crystal	symmetry	system	expt.	functional	remark	result
HfTi2CN2	I4/mmm, no. 139	-	-	r²SCAN	-	ΔHf -1.61 eV per atom
c-boron nitride	-	-	-	PBE	doubtful: it includes the strain energy of another functional's geometry	relative energy vs. the wurtzite polymorph -17.29 meV per atom
NiMnF4	Cmmm, no. 65	biaxial ε∥ = -2%, (001) plane	-	PBEsol	-	lattice parameter along the a axis 6.539 Å; b 6.588 Å; lattice constant c 3.210 Å; crystal density 4.554 g cm⁻³; average nearest-neighbour interatomic distance 1.991 Å; shortest Ni nearest-neighbour distance 1.968 Å
Zr3HfO8	R-3m, no. 166	-	-	PBE	-	hole effective mass (harmonic mean over directions) 0.716 m_0
ReWS2Se2	-	nanosheet	-	PW91	-	theoretical minimum direct band gap 0.447 eV
ZnMgSe2	Cm, no. 8	biaxial ε∥ = -0.8%, (100) plane	-	r²SCAN	-	maximum distance from Zn to its first-shell neighbors 2.472 Å; (100) out-of-plane strain 0.757 %
zinc aluminate spinel	-	biaxial ε∥ = -1.5%, (001) plane	unstrained ZnAl2O4 (Fd-3m): volume = 9.46 Å³/atom (diffraction)	MACE-MPA-0 (machine-learned potential)	-	mean atomic volume 9.6 Å^3/atom
W3MoSe6Te2	P3m1	-0.75% biaxial strain in the (0001) plane	-	rev-vdW-DF2	-	theoretical minimum direct band gap 1.236 eV